In3GaAs2P2 (Pmm2) was studied in HSE, where its calculated lowest direct bandgap equals 0.976 eV.

Experimentally, unstrained SrCu2O2 (I41/amd) has a band gap of 3.3 eV (298 K). Within PBEsol+D3, SrCu2O2 (I41/amd) (-2% uniaxial strain along [001]) is found to have a calculated lowest direct bandgap of 1.638 eV.

BaCaAsBr (R-3m) was studied in DSH, where its calculated lowest direct bandgap equals 3.382 eV.

Within vdW-DF-cx, Sn2Ge2SSe3 (R3m) (-0.75% uniaxial strain along [11-20]) (remark: doubtful: the gap is so narrow that the bands may be crossed or inverted) is found to have a calculated lowest direct bandgap of 0.322 eV.

aluminium antimonate (P3_121) was studied in r2SCAN+D4, where its calculated lowest direct bandgap equals 3.539 eV.

MgGeAs2 (Pna21) was studied in HSE, where its calculated lowest direct bandgap equals 1.593 eV.

Na2AuPO4 (I-42m) (on the lattice of Na2AgPO4) was studied in r²SCAN, where its calculated lowest direct bandgap equals 1.706 eV.

Within HSE, TlAsSe2 (R3m) (on the lattice of TlAsTe2) is found to have a calculated lowest direct bandgap of 1.341 eV.

Within HSE, Ba4Hf3TiO12 (Amm2) is found to have a calculated lowest direct bandgap of 4.760 eV.

BaRu2S4O2 (C2) was studied in HSEsol (remark: doubtful), where its calculated lowest direct bandgap equals 0.496 eV.

Measurements on Pb2ScNbO6 (alloy, Pm-3m) find a band gap of 3.2 eV (optical absorption edge). Within HSE, cubic PSN (Fm-3m) is found to have a calculated lowest direct bandgap of 3.666 eV.

Within HSE, CaInAlTe4 (P4/nbm) is found to have a calculated lowest direct bandgap of 1.573 eV.

MgZrIrIn (F-43m) (+1.5% uniaxial strain along [110]) was studied in HSE, where its calculated lowest direct bandgap equals 1.811 eV.

Within DSH, MgGeSe2 (P63mc) (on the lattice of MgGeS2) is found to have a calculated lowest direct bandgap of 2.716 eV.

When BN (hexagonal (h-BN), P63/mmc) is measured, the smallest direct gap is 6.45 eV (film, doped, 300 K, photocurrent excitation spectroscopy). Within r²SCAN, c-boron nitride (+2.4% biaxial strain in the (110) plane) is found to have a calculated lowest direct bandgap of 8.816 eV.

In experiments on Cu2GeS3 (Cc), the band gap is 1.65 eV (powder, 295 K, quantum-efficiency edge). copper germanium sulphide (Imm2) was studied in HISS (remark: doubtful), where its calculated lowest direct bandgap equals 1.022 eV.

Na4BrCl3 (Amm2) was studied in r²SCAN, where its calculated lowest direct bandgap equals 5.006 eV.

Measurements on unstrained BaZrO3 (cubic perovskite, Pm-3m) find a smallest direct gap of 5.3 eV (Gamma-Gamma). Within B3PW91, cubic barium zirconium oxide (+1% uniaxial strain along [001]) is found to have a calculated lowest direct bandgap of 5.178 eV.

Within DD-RSH-CAM, AlB2N2P (I-4m2) (+3% uniaxial strain along [001], other dimensions held) is found to have a calculated lowest direct bandgap of 2.402 eV.

Within GW (G0W0@PBE), ZrSSe (P2_1/m) (+1.5% biaxial strain in the (100) plane, other dimensions held) (remark: doubtful: the result may have an error that comes from the set-up or the analysis) is found to have a calculated lowest direct bandgap of 1.627 eV.

AgGaI4 (I-4) was studied in M06-SX, where its calculated lowest direct bandgap equals 3.671 eV.

Mg5Se2Te3 (I-4m2) was studied in HSEsol, where its calculated lowest direct bandgap equals 2.920 eV.

KInW2O8 (P-3m1) (on the lattice of RbInW2O8) was studied in r²SCAN, where its calculated lowest direct bandgap equals 5.188 eV.

NaRhTe2 (P-3m1) was studied in r²SCAN, where its calculated lowest direct bandgap equals 0.776 eV.